DFT results

K2NaNbO8 (I-42m) by DD-RSH-CAM -> calculated band gap 7.49 eV
Ba2CuS3 (Immm) by PBEsol+DMFT -> maximum dynamically screened moment of a d shell in the paramagnetic state 0.015 μB, max. instantaneous d moment 0.366 μB, ratio of the quasiparticle effective mass to the band mass 1.002
AuAsTe4 (C2/m), +0.75% uniaxial strain along [100] by MACE-MPA-0 (machine-learned potential) -> lowest ω_opt(Γ) (< 0 if imaginary) 31.20 cm⁻¹
RbNaAsH (P3m1) by HSE06 -> calculated minimum direct band gap 1.746 eV
chalcopyrite CuBSe2 (I-42d), (001) biaxial strain, ε = +1% by HSE12 -> calculated band gap 2.65 eV
K2CaZnF6 (Fm-3m) by BEEF-vdW (remark: doubtful) -> direction-averaged hole mass m_h (harmonic mean) 2.043 m0
β-W, (110) biaxial strain, ε = -1.2% by GFN1-xTB (tight binding) -> volume 17.5 Å³/atom; vs lab value: unstrained W (Pm-3n): volume = 16.42 Å³/atom (diffraction)
scheelite-type BaWO4, (001) biaxial strain, ε = -2% by r2SCAN -> volume 16.5 Å³/atom
ZrTi2NbN4 (R3m) by PET-OMAD-S (machine-learned potential) -> lowest ω_opt(Γ) (< 0 if imaginary) 129.3 cm⁻¹
TaV2C3 (P-6m2) by PBEsol+SOC -> net magnetization 0.19 μB/atom
Cs3VO4 (Imm2) by HSE06 -> calculated band gap 4.98 eV
GaAlNP (R3m), -0.5% biaxial strain in the (0001) plane by TM -> ΔE vs. the undeformed cell 0.534 meV atom⁻¹, mean biaxial stress (tension positive) -1.115 GPa